First-principles data

We ran DFT (PBEsol) on Th₅Sb₃ (space group P6₃/mcm) (at 8 GPa) and found that its density of states within about 0.4 eV of the Fermi level is 1.038 states/eV per atom. When Ta₃NbC₄ (space group Cmmm) is calculated with DFT (PBEsol), the density of states within about 0.4 eV of the Fermi level is 0.318 states/eV per atom and the energy relative to the I4/mmm order is -0.830 meV/atom. When Hf₅NbC₆ (space group C2/m) (+2.4% biaxial strain in the (001) plane) is calculated with DFT (PBE), the density of states within about 0.4 eV of the Fermi level is 0.196 states/eV per atom, the energy relative to the unstrained cell is 23.40 meV/atom and the mean in-plane stress, positive in tension is 12.27 GPa. When HgCuMgO₃ (space group Pmm2) (at 12 GPa) is calculated with AM05, the density of states within about 0.4 eV of the Fermi level is 0.414 states/eV per atom. When Li13Sn5 (space group P-3m1) is calculated with r²SCAN+SOC, the density of states within about 0.4 eV of the Fermi level is 0.177 states/eV per atom. When TiTaCo₂Si₂ (space group Pmn2₁) is calculated with DFT (PBEsol), the density of states within about 0.4 eV of the Fermi level is 0.643 states/eV per atom. We ran DFT (r2SCAN) on Ru₂Si (space group Pnma) and found that its density of states within about 0.4 eV of the Fermi level is 0.719 states/eV per atom. When MnFe₂Pd₄Co₅ (space group Pmm2) is calculated with DFT (PBEsol), the density of states within about 0.4 eV of the Fermi level is 0.991 states/eV per atom, the spin polarisation near the Fermi level is -41.39 % and the largest spin moment on one atom is 3.545 μB. When Rb₄Au₇Sn₂ (space group R3̄m) (+1.5% uniaxial strain along [0001], other dimensions held) is calculated with DFT (r2SCAN), the density of states within about 0.4 eV of the Fermi level is 0.246 states/eV per atom, the energy relative to the unstrained cell is 1.371 meV/atom and the uniaxial stress, positive in tension is 0.942 GPa. When Ru₂TiAl₃ (space group Pmmm) is calculated with rev-vdW-DF2, the density of states within about 0.4 eV of the Fermi level is 0.585 states/eV per atom. When HfTi₆N₇ (space group I4/mmm) (+2% biaxial strain in the (001) plane) is calculated with LAK, the density of states within about 0.4 eV of the Fermi level is 0.423 states/eV per atom. When NbMnP (space group Pnma) is calculated with DFT (PBEsol), the density of states within about 0.4 eV of the Fermi level is 0.832 states/eV per atom, the spin polarisation near the Fermi level is -39.33 % and the largest spin moment on one atom is 1.103 μB. When NbMnP (Pnma) is measured, the ordered moment is 1.2 μB (for Mn). We ran revTPSS on HfVO₄ (space group Pc) and found that its density of states within about 0.4 eV of the Fermi level is 0.236 states/eV per atom, its spin polarisation near the Fermi level is 99.13 % and its largest spin moment on one atom is 0.973 μB. When TaMo₃S₈ (space group Imm2) (+4.5% biaxial strain in the (010) plane) is calculated with DFT (LDA), the density of states within about 0.4 eV of the Fermi level is 0.272 states/eV per atom, the energy relative to the unstrained cell is 57.48 meV/atom and the mean in-plane stress, positive in tension is 11.18 GPa. When Li2Zn2GaSb (space group Pm) (-1.2% biaxial strain in the (001) plane) is calculated with DFT (PBE), the density of states within about 0.4 eV of the Fermi level is 0.168 states/eV per atom, the energy relative to the unstrained cell is 2.132 meV/atom and the mean in-plane stress, positive in tension is -1.579 GPa. We ran DFT (PBE) on RuCo₄Si₁₀ (space group I4/mmm) (+2% biaxial strain in the (001) plane) and found that its density of states within about 0.4 eV of the Fermi level is 0.419 states/eV per atom, its energy relative to the unstrained cell is 4.928 meV/atom and its mean in-plane stress, positive in tension is 2.944 GPa. We ran DFT (PBE) on TiRuO4 (space group P-421m) (-1% uniaxial strain along [001]) and found that its density of states within about 0.4 eV of the Fermi level is 0.516 states/eV per atom, its energy relative to the unstrained cell is 0.597 meV/atom and its uniaxial stress, positive in tension is -1.789 GPa. We ran DFT (PBE) on Co₂Ni₃CuAl₆ (space group Cm) and found that its density of states within about 0.4 eV of the Fermi level is 0.515 states/eV per atom. When Cu₃Zn₃OS₅ (space group P3m1) is calculated with r²SCAN+D3(BJ), the density of states within about 0.4 eV of the Fermi level is 0.210 states/eV per atom. When W₂MoS₆O₃ (space group Cmmm) is calculated with DFT (PBE), the density of states within about 0.4 eV of the Fermi level is 0.308 states/eV per atom. When Al₄HfZrC₅ (space group R3m) (-2% biaxial strain in the (0001) plane) is calculated with DFT (r2SCAN), the density of states within about 0.4 eV of the Fermi level is 0.148 states/eV per atom, the energy relative to the unstrained cell is 15.61 meV/atom and the mean in-plane stress, positive in tension is -10.80 GPa. When NbWS₄ (space group P3̄m1) (-1.5% biaxial strain in the (0001) plane) is calculated with GFN1-xTB (tight binding), the density of states within about 0.4 eV of the Fermi level is 0.500 states/eV per atom. We ran DFT (r2SCAN) on Zr₄GeP₇ (space group Pm) and found that its density of states within about 0.4 eV of the Fermi level is 0.171 states/eV per atom. We ran DFT (PBEsol) on Ti₂MoWFe₈ (space group P3m1) (remark: doubtful) and found that its density of states within about 0.4 eV of the Fermi level is 1.317 states/eV per atom, its spin polarisation near the Fermi level is 1.88 % and its largest spin moment on one atom is 0.789 μB. We ran DFT (r2SCAN) on NbSTe (space group F4̄3m) and found that its density of states within about 0.4 eV of the Fermi level is 0.662 states/eV per atom. When AgInPBr (space group P2/m) (at 1.5 GPa) is calculated with DFT (LDA), the density of states within about 0.4 eV of the Fermi level is 0.285 states/eV per atom. We ran DFT (PBEsol) on ZrMo₅N₆ (space group C2/m) (+1% biaxial strain in the (010) plane) and found that its density of states within about 0.4 eV of the Fermi level is 0.403 states/eV per atom, its energy relative to the unstrained cell is 4.460 meV/atom and its mean in-plane stress, positive in tension is 7.145 GPa. When CoCu (space group Cm) is calculated with DFT (PBE), the density of states within about 0.4 eV of the Fermi level is 0.999 states/eV per atom, the spin polarisation near the Fermi level is -66.37 % and the largest spin moment on one atom is 1.631 μB. We ran DFT (r2SCAN) on Tl₈WSSe₆ (space group P3m1) and found that its density of states within about 0.4 eV of the Fermi level is 0.431 states/eV per atom. We ran DFT (PBE) on Co3NiSi8 (space group Cmmm) (at 10 GPa) and found that its density of states within about 0.4 eV of the Fermi level is 0.241 states/eV per atom. When Co₂Ni₃Si₁₀ (space group I4/mmm) (-4.5% biaxial strain in the (001) plane, other dimensions held) is calculated with DFT (PBEsol), the density of states within about 0.4 eV of the Fermi level is 0.160 states/eV per atom, the energy relative to the unstrained cell is 71.45 meV/atom and the mean in-plane stress, positive in tension is -22.54 GPa. When AgCu₂Sb (space group P3m1) (-1.5% uniaxial strain along [11-20]) is calculated with DFT (LDA), the density of states within about 0.4 eV of the Fermi level is 0.364 states/eV per atom.